delta-niobium dihydride
functional: RPBE//rev-vdW-DF2
remark: not checked against measurements
formation energy: -0.2 eV per atom

ZrC (Fm-3m)
functional: optB86b-vdW on r²SCAN geometries
formation energy (against diamond): -1.0 eV per atom

monoclinic Al4Mo (Cm)
functional: RPBE//rev-vdW-DF2
formation energy: -0.2 eV per atom

rhombohedral tetraaluminium tricarbide (R-3m)
functional: RPBE//rev-vdW-DF2
remark: not checked against measurements
formation energy: -0.1 eV per atom
measured: formation enthalpy = -49.5 kcal/mol (rhombohedral)

cubic Al3Sc (scandium trialuminide) (Pm-3m)
functional: RPBE on r²SCAN geometries
formation energy: -0.4 eV per atom
measured: formation enthalpy = -174 kJ/mol, or -0.451 eV/atom (L12 ordered cubic, 300 K)

cubic RuSi (ruthenium monosilicide) (Pm-3m)
functional: RPBE on rescaled r²SCAN geometries
formation energy: -0.6 eV per atom
measured: RuSi (phase not stated): formation enthalpy = -84.098 kJ/mol

monoclinic P4Ti7 (C2/m)
functional: optB88-vdW//rev-vdW-DF2
remark: not checked against measurements
formation energy (from solid Ti and black phosphorus): -1.1 eV per atom

TiC (Fm-3m)
functional: RPBE on rescaled r²SCAN geometries
formation energy: -0.9 eV per atom
measured: formation enthalpy = -0.956 eV/atom (298 K)

Magnéli phase O9V5
functional: RPBE//rev-vdW-DF2
remark: not checked against measurements; open d shells are described poorly without a U
formation energy: -2.2 eV per atom
measured: formation enthalpy = -3393 kJ/mol (powder, 298.15 K, combustion calorimetry)

CrB-type ScSi (Cmcm)
functional: optB88-vdW//rev-vdW-DF2
formation energy: -0.8 eV per atom

tetragonal PZr3 (P4_2/n)
functional: rev-vdW-DF2
remark: not checked against measurements
formation energy (from solid Zr and black phosphorus): -0.9 eV per atom

trigonal Ni31Si12 (P321)
functional: RPBE//rev-vdW-DF2
formation energy: -0.5 eV per atom
measured: formation enthalpy = -1850 kJ/mol, or -0.4459 eV/atom

beta-trisilicon tetranitride
functional: RPBE//rev-vdW-DF2
remark: not checked against measurements; has imaginary modes
formation energy: -0.9 eV per atom
measured: formation enthalpy = -828 kJ/mol (powder, 298.15 K, fluorine combustion calorimetry)

orthorhombic TiSi2 (titanium disilicide) (Fddd)
functional: PBEsol on r²SCAN geometries
formation energy: -0.7 eV per atom
measured: formation enthalpy = -42.9 kcal/mol (orthorhombic)

hexagonal MoP (molybdenum monophosphide) (P-6m2)
functional: RPBE on r²SCAN geometries
formation energy: -0.6 eV per atom

tetragonal Al2Hf3 (P4_2/mnm)
functional: r²SCAN+rVV10//rev-vdW-DF2
formation energy: -0.4 eV per atom